First-principles data

compound & symmetry & system & method & remark & result & lab value \\
\hline
elemental iron & Im$\bar{3}$m & initial space group Fmmm, No. 69 & PBEsol & - & elastic modulus C$_{12}$ 177.4 GPa; elastic modulus C$_{44}$ 125.9 GPa; maximum site-projected spin moment 2.167 μ_B; ΔE vs. BCC -2.55 meV per atom & C12 141 GPa (α, bcc, single crystal, 298 K), C44 116 GPa (α, 298 K), ordered moment 2.175 μB (α, for Fe, 300 K, spin moment) \\
L12 Pt$_3$Fe & - & - & PBE & not the ground state & elastic modulus C$_{12}$ 186.6 GPa; elastic modulus C$_{44}$ 99.47 GPa; maximum site-projected spin moment 3.259 μ_B; Hill-averaged Poisson ratio 0.340; polycrystalline longitudinal sound velocity 4.326 km/s; polycrystalline shear wave velocity 2.128 km/s & ordered moment 3.3 μB (Cu3Au type, for Fe, atomically ordered, neutron diffraction) \\
fcc nickel & - & - & PBEsol & - & elastic modulus C$_{12}$ 184.7 GPa; elastic modulus C$_{44}$ 147.9 GPa; maximum site-projected spin moment 0.616 μ_B; Hill-averaged Poisson ratio 0.299; polycrystalline longitudinal sound velocity 6.264 km/s; polycrystalline shear wave velocity 3.357 km/s & C12 154.9 GPa (fcc, 298 K), C44 124.2 GPa (single crystal, 300 K), ordered moment 0.62 μB (for Ni, neutron scattering), Poisson's ratio 0.3 (annealed), longitudinal speed of sound 5630 m/s (from measured elastic properties), transverse speed of sound 3 km/s (polycrystal, 295 K) \\
copper & Fm$\bar{3}$m & - & PBEsol & doubtful & elastic modulus C$_{12}$ 144.4 GPa; Hill-averaged Poisson ratio 0.341; polycrystalline longitudinal sound velocity 5.110 km/s & C12 123 GPa (fcc, single crystal, 298 K), Poisson's ratio 0.343 (annealed), longitudinal speed of sound 4759 m/s (fcc, bulk waves) \\
VPtSi & F$\bar{4}$3m & - & PBEsol & - & elastic modulus C$_{12}$ 168.2 GPa; elastic modulus C$_{44}$ 73.36 GPa; maximum site-projected spin moment 1.004 μ_B; Hill-averaged Poisson ratio 0.375; polycrystalline longitudinal sound velocity 5.192 km/s; polycrystalline shear wave velocity 2.323 km/s & - \\
GeSSe & P3m1 & - & PBE+D3(BJ) & - & elastic modulus C$_{12}$ 44.46 GPa; elastic modulus C$_{33}$ 33.18 GPa; elastic modulus C$_{44}$ 10.80 GPa & - \\
rock-salt chromium(III) nitride & Fm$\bar{3}$m & - & LDA & not the ground state & elastic modulus C$_{12}$ 193.0 GPa; elastic modulus C$_{44}$ 69.81 GPa; maximum site-projected spin moment 1.227 μ_B; Hill-averaged Poisson ratio 0.350; polycrystalline longitudinal sound velocity 8.533 km/s; polycrystalline shear wave velocity 4.098 km/s & ordered moment 2.4 μB (for Cr, in the orthorhombic phase below the Néel point, by neutron diffraction); CrN (Fm-3m): Poisson's ratio 0.22 (film) \\
Heusler MnNi$_2$Sn & - & - & PBE & - & elastic modulus C$_{12}$ 134.7 GPa; elastic modulus C$_{44}$ 82.17 GPa; maximum site-projected spin moment 3.544 μ_B; Hill-averaged Poisson ratio 0.378 & - \\
full-Heusler Co$_2$ZrGa & Fm$\bar{3}$m & - & PBEsol & - & elastic modulus C$_{12}$ 143.5 GPa; elastic modulus C$_{44}$ 91.01 GPa; maximum site-projected spin moment 0.560 μ_B; Hill-averaged Poisson ratio 0.316; polycrystalline longitudinal sound velocity 5.744 km/s; polycrystalline shear wave velocity 2.979 km/s & - \\
B2 CoFe & - & - & r2SCAN+rVV10 & - & elastic modulus C$_{12}$ 149.5 GPa; elastic modulus C$_{44}$ 149.0 GPa; maximum site-projected spin moment 3.025 μ_B; Hill-averaged Poisson ratio 0.260; polycrystalline longitudinal sound velocity 6.514 km/s; polycrystalline shear wave velocity 3.711 km/s & ordered moment 2.9 μB (for Fe, ordered alloy, neutron diffraction and magnetometer) \\
Co3Fe & Pm-3m & - & PBE & - & elastic modulus C$_{12}$ 170.4 GPa; elastic modulus C$_{44}$ 127.8 GPa; maximum site-projected spin moment 2.605 μ_B; Hill-averaged Poisson ratio 0.315; polycrystalline longitudinal sound velocity 6.012 km/s; polycrystalline shear wave velocity 3.125 km/s & - \\
Co & Fm-3m & - & vdW-DF2 & - & elastic modulus C$_{12}$ 148.0 GPa; elastic modulus C$_{44}$ 113.6 GPa; maximum site-projected spin moment 1.682 μ_B; Hill-averaged Poisson ratio 0.308; polycrystalline longitudinal sound velocity 5.808 km/s; polycrystalline shear wave velocity 3.059 km/s & C12 160 GPa (298 K), C44 92 GPa (298 K), Poisson's ratio 0.337 (β (fcc), 298 K); Co (P63/mmc): transverse speed of sound 3.04 km/s (polycrystal); Co (cubic close-packed (fcc), nanocrystalline, Fm-3m): ordered moment 1.8 μB (film, 21.6 nm, for Co, 300 K, SQUID magnetometry); Co (hcp, P63/mmc): longitudinal speed of sound 5730 m/s (293 K) \\